| Compound | Symmetry | System | observed | Method | Calculated band gap [eV] |
|---|---|---|---|---|---|
| SrSbS2I | P21/m | (010) surface, 15.7 Å film | - | r2SCAN meta-GGA | 2.0 |
| MgCd₂CuO₄ | Cmmm | - | - | SCAN0 | 2.7 |
| HfTa4Si3 | I4/mcm | (100) surface, 10.0 Å film | - | HSE06 hybrid DFT | 0.0 |
| Ti₂ZrMoC₄(112̄0) | R3m | 7.8 Å thick layer | - | HSE06 hybrid DFT | 0.0 |
| PbFAt | P4/nmm | - | - | r2SCAN+rVV10 | 1.8 |
| ZnAl | P4/nmm | (100) surface, 12.7 Å film | - | HSE06 hybrid DFT | 0.0 |
| ZnSc₂Ni | P4/mmm | - | - | r2SCAN meta-GGA | 0.0 |
| Ti3Ir2NiInAl2 | Amm2 | - | - | HSE12s | 0.0 |
| NiAg₂Cu₄ | Cm | - | - | HSE06 hybrid DFT | 0.0 |
| ZrS₂Br₂ | P1̄ | 2D sheet, 1 monolayer | - | rVV10 | 1.6 |
| LiZn3Sc8Ni4 | I4/mmm | - | - | r2SCAN meta-GGA | 0.0 |
| ordered In₀.₇₅Ga₀.₂₅Sb | Fmm2 | - | - | HSE06 hybrid DFT | 0.4 |
| ordered CdS₀.₂Te₀.₈ | Imm2 | - | - | HSE06 hybrid DFT | 1.3 |
| LaZnSi(110) | I4₁md | 7.5 Å thick layer | - | HISS | 0.0 |
| Cu2AlGaO4 | P2/m | - | CuAl0.5Ga0.5O2 (alloy, R-3m): band gap = 2.84 eV (optical absorption) | r2SCANh | 2.7 |
| Sc4TiN4 | I4/m | (100) surface, 10.4 Å film | - | WC | 0.0 |